Within r2SCAN+D3(BJ), NbMo3Se7Te (space group P3m1) (at 4.5 GPa) is found to have a volume of 20 Å³ per atom.
GaIn2Te2Se (space group #164) (+3% isotropic strain within the (11-20) plane) was studied in optPBE-vdW, where its volume equals 29 Å³ per atom.
SnCu2Na2Te4 (space group #12) was studied in r2SCAN, where its volume equals 27 Å³ per atom.
In the lab, PdTe (P63/mmc) shows a volume of 21.17 Å³/atom (diffraction). Within optB88-vdW, hexagonal PdTe is found to have a volume of 23 Å³ per atom.
Within SevenNet-0 (machine-learned potential), ZnHg2MgCd2S6 (space group #8) is found to have a volume of 25 Å³ per atom.
Within PET-MAD-S 1.6 (machine-learned potential), CuAg3 (space group #194) is found to have a volume of 16 Å³ per atom.
Within HSE06, Ca2MgY3Te3Se3 (space group Cm) is found to have a volume of 27 Å³ per atom.
Experimentally, unstrained Pt (Fm-3m) has a volume of 15.09 Å³/atom (diffraction). Within PBEsol, Pt (+3% strain applied along the [111] axis) is found to have a volume of 15 Å³ per atom.
WTa2Ge6 (space group #21) was studied in r2SCAN, where its volume equals 16 Å³ per atom.
ZnNiLa2B (space group #123) was studied in r2SCAN+SOC, where its volume equals 22 Å³ per atom.
As measured, unstrained SiO2 (P42/mnm) has a volume of 7.75 Å³/atom (diffraction). rutile-type SiO2 (-3% strain applied along the [100] axis) was studied in SCAN, where its volume equals 8 Å³ per atom.
Within r2SCAN, InPtRh2 (space group #123) is found to have a volume of 15 Å³ per atom.
Measurements on GaSe (P63/mmc) find a volume of 24.24 Å³/atom (diffraction). Within MACE-MPA-0+D3(BJ) (machine-learned potential), GaSe (space group #12) (remark: doubtful: it relaxed to a cell whose proportions differ from the given one's by over 8%) is found to have a volume of 26 Å³ per atom.
CsRb5Au2Br4 (space group C2/m) (-0.5% biaxial strain in the (001) plane) was studied in PBEsol, where its volume equals 41 Å³ per atom.
Ga3AlSb2P2 (space group Cmm2) was studied in r2SCAN, where its volume equals 24 Å³ per atom.
Within PBEsol, Al4GaN2P3 (space group #119) is found to have a volume of 16 Å³ per atom.
As measured, unstrained SnAg3 (Pmmn) has a volume of 18.49 Å³/atom (diffraction). epsilon-SnAg3 (space group #59) (-0.75% strain applied along the [010] axis) was studied in PET-MAD-S 1.6 (machine-learned potential), where its volume equals 19 Å³ per atom.
GaInCd2Ag4 (space group #65) was studied in BEEF-vdW, where its volume equals 20 Å³ per atom.
Within MACE-MPA-0 (machine-learned potential), Pb2HgICl3 (space group #8) (remark: doubtful: it relaxed to a cell whose proportions differ from the given one's by over 8%) is found to have a volume of 43 Å³ per atom.
BiLaNa2Se3S (space group #6) was studied in r2SCAN, where its volume equals 27 Å³ per atom.
Within EAM (force field), Ni5Co (space group #189) is found to have a volume of 11 Å³ per atom.
Within LDA, HfZr2TiN4 (space group P-6m2) is found to have a volume of 11 Å³ per atom.
Cd5PbSe6 (space group #146) was studied in LDA, where its volume equals 29 Å³ per atom.
In the lab, Cs (Im-3m) shows a volume of 111.66 Å³/atom (78 K, diffraction). Cs (space group #166) was studied in LDA, where its volume equals 96 Å³ per atom.
Within r2SCAN, PtRu5 (space group #189) is found to have a volume of 14 Å³ per atom.
Pt2BaAs (space group #122) (-3% strain applied along the [110] axis) was studied in HISS, where its volume equals 27 Å³ per atom.
When HfCl4 (P2/c) is measured, the volume is 27.35 Å³/atom (diffraction). Within r2SCAN, HfCl4 (space group #141) is found to have a volume of 23 Å³ per atom.
Within PBEsol, Al3Rh (space group #15) is found to have a volume of 15 Å³ per atom.
RhIrFeW (space group #119) was studied in r2SCAN, where its volume equals 14 Å³ per atom.
Within r2SCAN, InBa2O3F (space group #129) (-1% isotropic strain within the (001) plane) is found to have a volume of 17 Å³ per atom.
AlRh2Ba2 (space group #166) was studied in r2SCAN, where its volume equals 33 Å³ per atom.
PtRhV2 (space group #123) was studied in PBEsol, where its volume equals 13 Å³ per atom.